Simulation summary

[r2SCAN+rVV10] monoclinic ClIn5Se5 (P21/m): C46 = -1.7 GPa
[DFT-r2SCAN] zircon-type thulium vanadate: Tm 5d orbital occupancy per atom = 1.1, occupied Tm 5d band centre relative to the VBM = -2.68 eV, V 3d orbital occupancy per atom = 2.9, occupied V 3d band centre relative to the VBM = -3.07 eV, O 2p orbital occupancy per atom = 4.8, occupied O 2p band centre relative to the VBM = -2.00 eV
[DFT-r2SCAN] orthorhombic AgAu6Ga (Amm2): ε_2 at 3 eV excluding the intraband (Drude) term = 7.0, ε_2 at 5 eV excluding the intraband (Drude) term = 4.8
[r2SCAN+rVV10] monoclinic Cr5Te8: magnetization M = 1.12 μ_B/atom; vs experiment: CrTe1.6 (alloy, C2/m): saturation moment per atom 0.9231 μB (saturation magnetization)